1. HfS3 [#11], +4.5% strain along [010], no Poisson relaxation: SOGGA11-X computed direct gap Eg,dir 3.938 eV [experiment: HfS3 (monoclinic ZrSe3-type, P21/m): smallest direct gap 2.3 eV (nanostructure, UV-vis-NIR absorption)]
2. CdInPS [#160]: evGW0@r²SCAN computed direct gap Eg,dir 1.650 eV
3. CaMg2P2O8 [#147], lattice parameters set to SrMg2P2O8 values: optB88-vdW computed direct gap Eg,dir 4.659 eV
4. Cs2SiCl5I [#107]: DD-r²SCANH computed direct gap Eg,dir 4.797 eV
5. SrLa2TiO6 [#12]: r²SCAN+D3(BJ)-ATM computed direct gap Eg,dir 3.718 eV
6. MgTe [#216], +1.2% [110] uniaxial strain: r²SCAN computed direct gap Eg,dir 3.053 eV [experiment: unstrained MgTe (F-43m): band gap 3.5 eV (quoted in the Experimental column of Table 1)]
7. LaAuO [P4/nmm]: DFT-LDA (remark: doubtful: the gap is so narrow that the bands may be crossed or inverted) computed direct gap Eg,dir 0.480 eV
8. SnHfSi2O8 [C2/m]: HSE computed direct gap Eg,dir 4.764 eV
9. La3NbO7 [#63]: HSE computed direct gap Eg,dir 4.601 eV
10. Pb2MgSe2Te [Immm]: TASK computed direct gap Eg,dir 2.357 eV
11. Zn4SSe3 [I-42m]: r²SCAN+rVV10+SOC computed direct gap Eg,dir 1.956 eV
12. ordered AlP0.8As0.2 [#82], pressurized to 2 GPa: RS-DDH computed direct gap Eg,dir 2.599 eV
13. ordered In0.25Al0.75Sb0.5As0.5 [#156]: r²SCAN+D3(BJ) computed direct gap Eg,dir 0.189 eV
14. ilmenite-type ZnSiO3, -2.25% strain along [1-100], no Poisson relaxation: r²SCAN computed direct gap Eg,dir 5.101 eV
15. Si4C3Ge [#121], pressurized to 2.5 GPa: HSE computed direct gap Eg,dir 0.784 eV
16. GaAl2P3 [#20]: GW (G0W0 from r²SCAN) computed direct gap Eg,dir 2.376 eV